compound & symmetry & case & theory & remark & result & measured \\
\hline
cesium nitrate & Pmmn & - & r2SCAN+D3(BJ) & - & atomic volume 17.2 Å³/atom & CsNO3 (P31): volume = 18.00 Å³/atom (diffraction) \\
LaYGaAl & Amm2 & - & HSE & - & lowest ω$_{opt}$(Γ) (< 0 if imaginary) 100.3 cm^-1 & - \\
KHg$_{2}$AlS$_{4}$ & I222 & P = 1 GPa & r2SCAN+rVV10+SOC & - & atomic volume 24.2 Å³/atom & - \\
Ag$_{2}$W$_{3}$Mo$_{3}$O$_{16}$ & C2 & - & SevenNet-l3i5 (machine-learned potential) & - & atomic volume 12.7 Å³/atom & - \\
Cd$_{2}$Mg$_{3}$S$_{2}$Te$_{3}$ & R3m & biaxially strained by +2% in the (0001) plane, cell otherwise fixed & r²SCAN & without LO-TO splitting & highest-frequency Γ mode without LO–TO splitting 301 cm^-1 & - \\
TiSiO4 & Cmmm & - & BLYP & - & atomic volume 9.7 Å³/atom & - \\
SrHfV$_{2}$O$_{8}$ & C2/m & - & GGA-PBEsol & - & heat of formation -2.89 eV atom⁻¹ & - \\
LiScS$_{2}$ & P$\bar{3}$m1 & - & HSE & - & calculated bandgap energy 2.40 eV & - \\
CaAg$_{3}$B & P$\bar{6}$m2 & - & HSE & - & N(E) within ~0.2 eV of E$_{F}$ 0.242 states/eV per atom & - \\
2H-MoTe2 & P63/mmc & -1.5% uniaxial strain along [0001] & r2SCAN+rVV10 & - & atomic volume 25.5 Å³/atom & unstrained MoTe2 (P63/mmc): volume = 24.96 Å³/atom (diffraction) \\
Sb$_{2}$Ga$_{2}$PAs$_{3}$ & Pmm2 & - & PET-OMAD-S (machine-learned potential) & - & lowest ω$_{opt}$(Γ) (< 0 if imaginary) -60.87 cm^-1 & - \\
Mg$_{2}$Zn$_{2}$S$_{3}$Se & P3m1 & - & WC & - & calculated E$_{g}$^dir 1.767 eV & - \\
BaSrCu2Si2 & P-3m1 & - & r²SCAN & - & room-temperature resistivity 28.6 uOhm cm & - \\
Hg3Sn2Se2Te3 & R3m & - & WC & - & N(E) within ~0.2 eV of E$_{F}$ 0.299 states/eV per atom & - \\
La$_{2}$Zn$_{2}$I & P$\bar{6}$m2 & - & MACE-MPA-0 (machine-learned potential) & - & heat of formation -0.74 eV atom⁻¹ & - \\
Cd$_{5}$MgSe$_{3}$Te$_{3}$ & P3m1 & - & r²SCAN & - & average electron effective mass 0.11 m_0 & - \\
NaAlTe$_{2}$ & P$\bar{4}$m2 & - & PBEsol+D3(BJ) & - & lowest ω$_{opt}$(Γ) (< 0 if imaginary) 36.66 cm^-1 & - \\
Pd$_{3}$In$_{2}$ & P$\bar{3}$m1 & - & MACE-MPA-0 (machine-learned potential) & - & heat of formation -0.37 eV atom⁻¹ & - \\
Mo$_{2}$Ru$_{2}$CN & Pm & - & vdW-DF2 & - & heat of formation 0.12 eV atom⁻¹ & - \\
AuCuInGaTe$_{2}$Se$_{2}$ & P1 & - & r²SCAN & - & bulk modulus 48 GPa & - \\
SrAlGaPo$_{4}$ & I222 & - & PET-MAD-S 1.6+D3(BJ) (machine-learned potential) & - & heat of formation -0.68 eV atom⁻¹ & - \\
PtNi & R$\bar{3}$m & - & optB86b-vdW & - & N(E) within ~0.2 eV of E$_{F}$ 1.499 states/eV per atom; mean Fermi velocity ⟨v$_{F}$⟩ 3.265 10⁵ m/s; degree of spin polarisation around E$_{F}$ -62.85 %; largest atomic spin magnetic moment 0.756 μB & Ni0.5Pt0.5 (alloy, Fm-3m): ordered moment = 0.28 μB (for Ni, magnetic diffuse neutron scattering) \\
In$_{2}$BiSe & R$\bar{3}$m & - & PBEsol+SOC & - & N(E) within ~0.2 eV of E$_{F}$ 0.414 states/eV per atom; mean Fermi velocity ⟨v$_{F}$⟩ 7.841 10⁵ m/s & - \\
Sc$_{2}$O$_{2}$Se & P$\bar{3}$m1 & -3% [0001] uniaxial strain & GGA-PBEsol & without LO-TO splitting & highest-frequency Γ mode without LO–TO splitting 511 cm^-1 & - \\